Computed values

RPBE gives B₈Hf₃Nb (P6/mmm) (remark: doubtful: it includes the strain energy of another functional's geometry) an E_f of -1.0 eV per atom.
WC gives AlRu (R3̄m) a calculated bandgap energy of 0.0 eV. Experiment gives AlRu (Pm-3m) a band gap of 0 eV (metallic, no gap).
DFT (PBEsol) predicts that kotulskite (PdTe) (+1.5% (0001) biaxial strain) has a bulk resistivity at room temperature of 22 μΩ·cm. Measurements on unstrained PdTe (NiAs-type hexagonal, P63/mmc) find a resistivity of 61.7 μΩ cm (single crystal, 300 K, four-probe resistivity).
DFT (PBEsol) predicts that wurtzite SZn has a lowest optical-branch frequency at the BZ center (negative for an imaginary mode) of 68.37 cm^-1.
DFT (PBEsol) predicts that BN (F-43m) (+1% biaxial strain in the (111) plane) has an atomic volume of 6 Å³/atom. In experiments on unstrained BN (F-43m), the volume is 5.91 Å³/atom (diffraction).
PET-OMAD-S (machine-learned potential) predicts that CO₂ (I4̄2d) has a Hill shear modulus of 127.2 GPa, a modulus of elasticity (Hill average) of 295.7 GPa, a C11 of 314.5 GPa, a C12 of -28.07 GPa, a C13 of 120.2 GPa and a C33 of 304.8 GPa. Measurements on CO2 (solid, Pa-3) find a Young's modulus of 13.12 GPa (80 K).
PET-OMAD-S (machine-learned potential) predicts that Ta2RuPt (I4/mmm) has a bulk modulus of 254 GPa.
DFT (PBEsol) predicts that L12 Cu₃Pd (-0.8% (001) biaxial strain) has a mean density of states in a window of roughly ±0.2 eV centred on EF of 0.377 states/eV per atom, a Drude plasma energy ħω_p averaged over directions of 6.991 eV, a basal-plane Drude plasma energy ħω_p of 7.007 eV, a bare c-axis plasma frequency ωp,c of 6.959 eV, a (ρλ)_avg over directions of 8.013 10⁻¹⁶ Ω m² and a resistivity–mean free path product in the basal plane of 8.065 10⁻¹⁶ Ω m².